First-principles data

Crystal & Space group & Theory & Effective isotropic shear modulus μ [GPa] & Polycrystalline Young's modulus E [GPa] & Polycrystalline Poisson's ratio ν & Elastic stiffness constant C$_{11}$ [GPa] & Elastic stiffness constant C$_{12}$ [GPa] & Elastic stiffness constant C$_{13}$ [GPa] & experiment \\
\hline
rock-salt NaF & Fm-3m & vdW-DF2 & 32.9 & 80.9 & 0.231 & 106 & 22.1 & 22.1 & shear modulus = 30.7 GPa, Young's modulus = 77 GPa (polycrystal, 298 K), Poisson's ratio = 0.24 (cubic, 293 K, polycrystal average from single-crystal data), C11 = 96.8 GPa (NaCl structure), C12 = 24.3 GPa (300 K) \\
wolframite indium orthoniobate & - & HSE06+D3 & 72.4 & 193 & 0.332 & 286 & 161 & 164 & - \\